Simulation summary

ZnCo2Nb (space group Fm-3m), +1.2% biaxial strain in the (001) plane by PBEsol (remark: without LO-TO splitting) → highest-frequency Γ mode without LO–TO splitting 234 1/cm
HfZn2O4 (space group C2/m), +0.5% biaxial strain in the (010) plane by r²SCAN (remark: without LO-TO splitting) → highest-frequency Γ mode without LO–TO splitting 731 1/cm
In4PSb3 (space group P3m1) by r²SCAN (remark: without LO-TO splitting) → highest-frequency Γ mode without LO–TO splitting 297 1/cm
Rh2Ru4TiTa (space group P4/mmm) by PBEsol (remark: without LO-TO splitting) → highest-frequency Γ mode without LO–TO splitting 232 1/cm
Zn5CdS3Se3 (space group P3m1) by PET-OMat-S (machine-learned potential) (remark: without LO-TO splitting) → highest-frequency Γ mode without LO–TO splitting 317 1/cm
TiHf2Te6 (space group P-3m1) by r2SCAN+D3(BJ) (remark: without LO-TO splitting) → highest-frequency Γ mode without LO–TO splitting 254 1/cm
CClN (space group Pmmn), at 3 GPa by r2SCAN+D3(BJ) (remark: without LO-TO splitting) → highest-frequency Γ mode without LO–TO splitting 2278 1/cm; vs observed: CClN (Pmmn) at ambient pressure: highest zone-centre phonon 2210 cm⁻¹ (polycrystal, 78 K, Raman)
SBr (space group Aea2), at 6 GPa by r2SCAN+D3(BJ) (remark: without LO-TO splitting) → highest-frequency Γ mode without LO–TO splitting 555 1/cm